Computed values

DFT-r2SCAN gives SrCa₂AuN in P4/mmm an energy of formation of -0.78 eV/atom.
MACE-MPA-0 (machine-learned potential) predicts that ZrV₂Al₂ in P4/mbm has a volume of 16.4 Å³/atom.
DFT-PBEsol gives half-Heusler HfRhAs in F-43m a lowest optical phonon at the zone centre (negative if imaginary) of 178.2 cm⁻¹.
MACE-MPA-0 (machine-learned potential) gives SrNa₂SiSSe₃ in Cm a bulk modulus of 27 GPa.
r2SCAN+rVV10 gives TiNbAgAl₅ in P4/mmm a density of states within about 0.2 eV of the Fermi level of 0.704 states/eV per atom.
DFT-r2SCAN gives anti-ThCr2Si2-type Gd₂BiO₂ (ε_[001] = +0.5%, uniaxial) a density of states within about 0.2 eV of the Fermi level of 0.127 states/eV per atom, a spin polarisation near the Fermi level of -3.29 %, a largest spin moment on one atom of 6.914 μB, an energy relative to the unstrained cell of 0.148 meV/atom and a uniaxial stress, positive in tension of 0.482 GPa.
DFT-r2SCAN gives epsilon-Bi₂O₃ (-1.5% (100) biaxial strain) a strain normal to the (100) plane of 1.823 %.
MACE-MPA-0 (machine-learned potential) predicts that MgLi2SiTe4 in I-42m has a volume of 30.8 Å³/atom.
rVV10 gives I₈BrCl₃ in P1 a shear modulus (Hill average) of 4.72 GPa, a Young's modulus (Hill average) of 12.47 GPa, a highest zone-centre vibration of the computed cell of 286.1 cm⁻¹, an energy of mixing from I2Br and I2Cl in the P1 structure of 3.994 meV/atom and a Poisson's ratio (Hill average) of 0.320.
DFT-HSE06 predicts that BaMnGa₂Ge in P4/mmm has a density of states within about 0.2 eV of the Fermi level of 0.297 states/eV per atom, a shear modulus (Hill average) of 60.77 GPa, a Young's modulus (Hill average) of 147.0 GPa, an elastic constant C11 of 211.9 GPa, an elastic constant C12 of 19.35 GPa and an elastic constant C13 of 15.46 GPa.
SG4 gives Pb₃Sn₃S₂Se₄ in P-3m1 (+2.25% [1-100] uniaxial strain, lateral dimensions fixed) an energy relative to the unstrained cell of 3.729 meV/atom and a uniaxial stress, positive in tension of 2.032 GPa.
SevenNet-0 (machine-learned potential) gives VW₂ in C2/m (remark: without LO-TO splitting) a top optical phonon of 214 cm-1.
DFT-r2SCAN predicts that MgZn7O8 in P3m1 (-3% biaxial strain in the (0001) plane) (remark: without LO-TO splitting) has a top optical phonon of 587 cm-1.
HISS+SOC predicts that Be2CdZnTe4 in P3m1 has a mean electron mass of 0.37 m_e.
DFT-PBEsol predicts that Ti4C2GeZn in P-6m2 has a bulk modulus of 148 GPa.
DFT-PBEsol predicts that BaSeBr in Immm (remark: without LO-TO splitting) has a top optical phonon of 272 cm-1.
SevenNet-l3i5 (machine-learned potential) gives W₃Mo in Cmmm a volume of 16.1 Å³/atom.
DFT-r2SCAN gives BaCdAu₂Ga in I-4m2 a resistivity times mean free path, ρλ (along c) of 30.95 10⁻¹⁶ Ω m².
PET-OMat-S+D3(BJ) (machine-learned potential) predicts that Ga₂TeS in P-3m1 ([1-100]–[0001] shear strain: +2.25%) (remark: without LO-TO splitting) has a top optical phonon of 301 cm-1.
optPBE-vdW predicts that Ba4Ge3O10 in I4/mmm has a volume of 13.7 Å³/atom.
DFT-PBEsol gives InGa3PBi3 in Pmm2 (remark: without LO-TO splitting) a top optical phonon of 275 cm-1.
PET-MAD-S 1.6+D3(BJ) (machine-learned potential) gives Cs₂H₂FI₃ in Fmm2 a volume of 37.9 Å³/atom.
DFT-PBEsol gives TaNb₂ in Cmcm (remark: without LO-TO splitting) a top optical phonon of 204 cm-1.
r2SCAN+rVV10 gives Cu₂PbGeCl₆ in R-3 a hole mass (harmonic mean over directions) of 1.837 m_e.
SevenNet-0 (machine-learned potential) gives stannite CuMn₂InSe₄ (-2.25% (001) biaxial strain, out-of-plane dimension fixed) a lowest optical phonon at the zone centre (negative if imaginary) of 45.28 cm⁻¹.
DFT-HSE06 predicts that CdHg₅Te₆ in P31m has a calculated band gap of 0.24 eV.
MACE-MPA-0 (machine-learned potential) predicts that W3Mo6Mn2Cr in Imm2 has a bulk modulus of 276 GPa.
DFT (LDA) predicts that MoGeAs in P4/nmm (remark: doubtful: it includes the strain energy of another functional's geometry) has an energy of formation of -0.11 eV/atom.
DFT-HSE06 predicts that ZrAuZn₄ in P6/mmm (+1.6% (11-20) biaxial strain) has a volume of 16.7 Å³/atom.
rSCAN predicts that Au in Im-3m has a volume of 17.8 Å³/atom. In the lab, Au (Fm-3m) shows a volume of 16.96 Å³/atom (diffraction).
DFT-HSE06 gives KCoTe2 in R3m (remark: without LO-TO splitting) a top optical phonon of 250 cm-1.
GW (G₀W₀@r2SCAN) predicts that ZnSiN₂ in R3m (under an applied pressure of 9 GPa) has a calculated smallest direct gap of 2.478 eV.